Computed values

PBEsol predicts that the neutral V_{Cd} defect in Cd1 Pb1 Se1 Te1 (space group No. 160) (28 atoms per supercell, pure elements as reference) (remark: doubtful) has an E_f of 1.4 eV. PBE gives Si substituting for P in beta-Li3PO4 (space group Pmn21) (1 in 4) a net magnetic moment of the simulation cell (spin only) of 1 μB and a maximum local spin moment of 0.186 μB. PBEsol predicts that the Sb_{Cu} defect in Cu1 S2 Zn1 (space group No. 156) (doped at 1 in 9, biaxially strained by +2% in the (0001) plane) has a substitution energy E_sub of -0.6 eV. HSEsol predicts that 1T-SnS2 has a theoretical energy gap of 2.0 eV. Measurements on it find a band gap of 2.2 eV (n-type). HSE06@PBE predicts that a Ge1 O4 Si1(100) slab (space group No. 113) (6.5 Å thin film) has a theoretical minimum direct energy gap of 4.704 eV. PBEsol predicts that Al1 Au1 Ga1 (space group No. 166) has an average volume per atom of 18 A^3/atom. PBE gives a neutral Cu vacancy in Cu2InGaO4 (space group P-3m1) (32-atom cell, from the pure elements) an E_f of 1.0 eV. r2SCAN+D4 gives HgBrI (space group P-4m2) a theoretical maximum bandgap in the neighbourhood of the Fermi energy of 1.164 eV and a theoretical E_LUMO − E_HOMO of 1.164 eV. As measured, HgBrI (alloy, Cmc21) has a band gap of 2.7 eV (approximate absorption edge from UV-vis diffuse reflectance). PBE gives In2 O9 Sc4 (space group No. 8) (remark: doubtful: it includes the strain energy of another functional's geometry) an E_form of -2.8 eV atom⁻¹. PBEsol gives Al6 Co2 Cu1 Ni1 Pt2 (space group No. 25) an E_form of -0.7 eV atom⁻¹. PET-MAD-S 1.6 (machine-learned potential) gives the neutral Ge_{i} defect in Bi1 Ge1 Sb1 Te4 (space group No. 160) (28 atoms per supercell, pure elements as reference) (remark: doubtful: it includes the strain energy of another functional's geometry) an E_f of 1.5 eV. PET-OMat-S (machine-learned potential) gives a Mo2 Ni3 P1(10-10) slab (space group No. 194) (12.2 Å thin film) a surface energy per unit area of 2.3 J m-2. rSCAN predicts that a fcc Hf(110) slab (14.0 Å thin film) has an electronic density of states near the Fermi level (within about 0.2 eV) of 1.201 states/eV per atom. PBEsol+SOC predicts that a freestanding sheet of C1 Nb2 S2 has an electronic density of states near the Fermi level (within about 0.4 eV) of 0.270 states/eV per atom. LDA gives the (11-20) surface of Si2GeSn (space group P3m1) (8.1 Å film, hydrogen-capped) an ionization potential (IP) of 4.8 eV. WC predicts that the neutral Ge_{W} defect in Ge1 Si1 Ti1 W1 (space group No. 25) (32 atoms per supercell, pure elements as reference) (remark: doubtful: it includes the strain energy of another functional's geometry) has an E_f of 0.8 eV.